TiNbTaC₃ (space group Imm2); DFT-PBEsol; bulk resistivity at room temperature: 15.8 uOhm cm
RbAuC₂ (space group P4/mmm), uniaxial [001] strain of -1.5%; DFT-HSE06; calculated band gap: 2.85 eV
Sr₂SSe (space group R3̄m); DFT-HSE06; calculated smallest direct gap: 3.779 eV
WMoRu₆ (space group P6̄m2); DFT-r2SCAN; average volume per atom: 14.0 A^3/atom
Ir₂CuAl₄ (space group R3̄m); HSEsol; average volume per atom: 14.3 A^3/atom
SnSe₂ (space group R3̄m); r²SCAN+rVV10; average volume per atom: 26.8 A^3/atom; vs measured: SnSe2 (P-3m1): volume 25.73 Å³/atom (diffraction)
TiPdGe (space group P6₃/mmc); r²SCAN+D3(BJ)+SOC; average volume per atom: 15.0 A^3/atom; vs measured: TiPdGe (P-62m): volume 15.52 Å³/atom (293 K, diffraction)
Ga₃AsSb₂ (space group P3m1); DFT-HSE06; density of states N(E) averaged over approximately EF ± 0.2 eV: 0.012 states/eV per atom